Simulation summary

Formula	Space group	Case	expt.	Theory	Volume [Å³ per atom]
tetragonal SmOCl	No. 129	(110)-plane biaxial strain: +1.6%	unstrained SmOCl (P4/nmm): volume = 17.76 Å³/atom (diffraction)	PBEsol	17.5
Ag5PS4Cl2	Amm2	-	volume = 21.53 Å³/atom (diffraction)	PBEsol	20.5
Hg2SeTe	P3m1	-	-	r2SCAN+D3(BJ)	32.1
monoclinic SnSi$_2$Ge$_3$	No. 8	Cm atomic arrangement	-	revPBE	24.9